- Ga₃AlSb₄ [Amm2]: r²SCAN+D4 calculated smallest direct gap 0.545 eV
- Sn3GeO8 [Cmmm]: BLYP calculated smallest direct gap 0.308 eV
- CdAlBiSe [R3m]: r²SCAN+D3(BJ) calculated smallest direct gap 0.164 eV
- CsKAuP [Ama2], same cell size and shape as RbKAuP: hybrid DFT (HSE06) calculated smallest direct gap 1.642 eV
- GeSi₂ [Imma], -0.5% [010] uniaxial strain: DFT (r2SCAN) calculated smallest direct gap 1.167 eV
- 2H-WS₂ [P6₃/mmc], under biaxial strain of +1.5% in the (0001) plane, other dimensions fixed: r²SCAN+D3(BJ) calculated smallest direct gap 1.704 eV; vs experiment: unstrained WS2 (P63/mmc): smallest direct gap 2.0 eV (300 K, A exciton transition energy, exciton binding not added)
- MgZn₄S₄Se [R3m]: hybrid DFT (HSE06) calculated smallest direct gap 2.802 eV
- ZrTiPt₂Si₂ [P4̄m2], under biaxial strain of -4.5% in the (001) plane, other dimensions fixed: sX-LDA calculated smallest direct gap 1.296 eV, energy relative to the unstrained cell 102.4 meV/atom, mean in-plane stress, positive in tension -22.79 GPa
- K6Au2IBr3 [C2]: hybrid DFT (HSE06) calculated smallest direct gap 3.948 eV
- ZnAlAsSe [R3m]: HSEsol calculated smallest direct gap 2.292 eV
- ZrOTe [P4/nmm]: HISS+SOC calculated smallest direct gap 1.631 eV
- Sr₃VAsO₈ [R3m]: hybrid DFT (HSE06) calculated smallest direct gap 5.782 eV
- Hf₃SiO₈ [I4̄2m], same cell size and shape as Hf₃GeO₈: hybrid DFT (HSE06) calculated smallest direct gap 6.420 eV
- InGa₃N₄ [Pmm2], under 4 GPa pressure: HSEsol calculated smallest direct gap 2.103 eV; vs experiment: InGa3N4 (alloy, P63mc): band gap 2.55 eV (film, 105 nm, 295 K, optical transmission)
- NaSnAs [R3m]: hybrid DFT (HSE06) calculated smallest direct gap 1.090 eV; vs experiment: NaSnAs (P63mc): smallest direct gap 0.76 eV (powder, diffuse reflectance)
- GeCu₂O₄ [Fddd], under biaxial strain of +2% in the (110) plane, other dimensions fixed: hybrid DFT (HSE06) calculated smallest direct gap 3.645 eV, largest spin moment on one atom 0.761 μB, energy relative to the unstrained cell 6.770 meV/atom, mean in-plane stress, positive in tension 4.801 GPa; vs experiment: unstrained GeCu2O4 (I41/amd): ordered moment 0.89 μB (for Cu, 2 K, neutron powder diffraction)
- Sr₂ZnPBi [P2₁/m]: hybrid DFT (HSE06) calculated smallest direct gap 0.849 eV
- Li₂InGaSe₄ [I4̄], +2% [001] uniaxial strain: DFT (PBEsol) calculated smallest direct gap 1.849 eV
- GaAl₃N₄ [R3m], (0001) in-plane biaxial strain of -1%: GW (G0W0@PBE) calculated smallest direct gap 4.619 eV; vs experiment: Al0.75Ga0.25N (alloy, wurtzite, P63mc): band gap 5.25 eV (film, 300 K, deep-UV photoluminescence)
- Ge₃Si₂C₃ [Fmm2]: HISS calculated smallest direct gap 1.419 eV
- Na3TaSSe3 [R3m]: hybrid DFT (HSE06) calculated smallest direct gap 3.890 eV
- MgCN₂ [P6₃/mmc], [11̄00]–[0001] shear strain: +2.25%: QSGW calculated smallest direct gap 7.073 eV
- HfTiSi₂S₈ [I4̄m2]: hybrid DFT (HSE06) calculated smallest direct gap 1.975 eV
- HfSi₃C₄ [Amm2]: MVS calculated smallest direct gap 2.047 eV
- Be₂Zn₃Se₄Te [R3m]: hybrid DFT (HSE06) calculated smallest direct gap 2.512 eV
- In₂Ga₂SSe₃ [Pm], (001) in-plane biaxial strain of -3%: DD-r²SCANH calculated smallest direct gap 2.414 eV
- Ga₂TaNbO₈ [P2]: HSEsol+SOC calculated smallest direct gap 5.075 eV, shear modulus (Hill average) 94.69 GPa, Young's modulus (Hill average) 250.1 GPa, Poisson's ratio (Hill average) 0.321, longitudinal speed of sound in a polycrystal 7.036 km/s, transverse speed of sound in a polycrystal 3.616 km/s
- SnSi₅ [Imm2]: GW (G0W0@r²SCAN) calculated smallest direct gap 1.171 eV
- InZrF₅ [Imm2]: DFT (PBEsol) calculated smallest direct gap 3.898 eV
- MgZnHg₄Se₄Te₂ [Cm], under 8 GPa pressure: HISS calculated smallest direct gap 1.467 eV
- KLi₂As [R3̄m], same cell size and shape as KLi₂P: hybrid DFT (HSE06) calculated smallest direct gap 1.034 eV
- InGaAl₂O₆ [R3̄], +1% [0001] uniaxial strain: r²SCAN+D3(BJ) calculated smallest direct gap 4.246 eV